cobalt blue (CoAl$_{2}$O$_{4}$), +2.4% equibiaxial strain in (001) / rigid-ion Morse (force field) / volume: 9.5 Å³ per atom
Co$_{4}$PtSi$_{10}$ (space group C2/m) / MACE-MPA-0 (machine-learned potential) / volume: 13.6 Å³ per atom
CuPt-ordered Ga2PAs (space group R3m) / PET-OMat-S+D3(BJ) (machine-learned potential) / volume: 21.5 Å³ per atom
NaZnF3 (space group Pnma), -3% biaxial strain in the (001) plane / DFT (PBEsol) / volume: 11.4 Å³ per atom [expt.: unstrained NaZnF3 (Pnma): volume 11.72 Å³/atom (293 K, diffraction)]
TaSbS$_{5}$ (space group I4mm) / WC / volume: 32.3 Å³ per atom
InGaSe$_{2}$ (space group P4/mmm) / DFT (PBE) / volume: 23.8 Å³ per atom
Y2Se3 (space group Pnma), -1% biaxial strain in the (001) plane / rev-vdW-DF2 / volume: 24.0 Å³ per atom
ZrRu$_{3}$C (space group Pm-3m) / PBE+rVV10L / volume: 13.6 Å³ per atom
Au (space group Fm-3m), -0.75% biaxial strain in the (001) plane / r2SCAN meta-GGA / volume: 17.5 Å³ per atom [expt.: unstrained Au (Fm-3m): volume 16.88 Å³/atom (293 K, diffraction)]
WC-type VN / DFT (PBEsol) / volume: 8.4 Å³ per atom [expt.: VN (Fm-3m): volume 8.77 Å³/atom (diffraction)]
Ba$_{2}$ZrNbO$_{6}$ (space group P4/mmm) / DFT (PBEsol) / volume: 14.2 Å³ per atom
rutile-type RuO$_{2}$, under 9 GPa / PET-OMat-S (machine-learned potential) / volume: 10.3 Å³ per atom [expt.: RuO2 (P42/mnm) at ambient pressure: volume 10.46 Å³/atom (diffraction)]
ZrS$_{2}$ (space group P2$_{1}$/c) / PET-OMAD-S (machine-learned potential) / volume: 19.8 Å³ per atom
Mg$_{6}$ZnS$_{7}$ (space group R-3m), uniaxially strained by +1.5% along [0001] / MACE-MPA-0 (machine-learned potential) / volume: 17.7 Å³ per atom
TaHfC2 (space group P4/mmm) / PET-OMat-S (machine-learned potential) / volume: 11.8 Å³ per atom
Na$_{3}$Sb (space group Pmm2), uniaxially strained by +0.8% along [010] / r2SCAN meta-GGA / volume: 28.4 Å³ per atom [expt.: unstrained Na3Sb (P63/mmc): volume 29.48 Å³/atom (diffraction)]
fresnoite (Ba$_{2}$TiSi$_{2}$O$_{8}$) / rigid-ion Morse (force field) / volume: 14.7 Å³ per atom [expt.: volume 14.54 Å³/atom (diffraction)]
NaHS (space group P2$_{1}$/m) / DFT (PBEsol) / volume: 16.4 Å³ per atom
SnPbSeTe (space group P4/mmm), uniaxially strained by -1.5% along [001] / DFT (PBEsol) / volume: 29.5 Å³ per atom
LiFeF$_{3}$ (space group Cmc2$_{1}$) / PBE+U / volume: 11.6 Å³ per atom
Ge$_{9}$Si (space group R3m), uniaxially strained by -2% along [11-20] / GFN1-xTB (tight binding) / volume: 23.9 Å³ per atom
LaEuO3 (space group P3m1) / MACE-MPA-0 (machine-learned potential) / volume: 15.9 Å³ per atom
Ta$_{5}$Ge$_{3}$ (space group P6$_{3}$/mcm) / PET-OMat-S (machine-learned potential) / volume: 16.9 Å³ per atom
TiMoS$_{4}$ (space group P-6m2), under 6 GPa / GFN1-xTB (tight binding) / volume: 16.1 Å³ per atom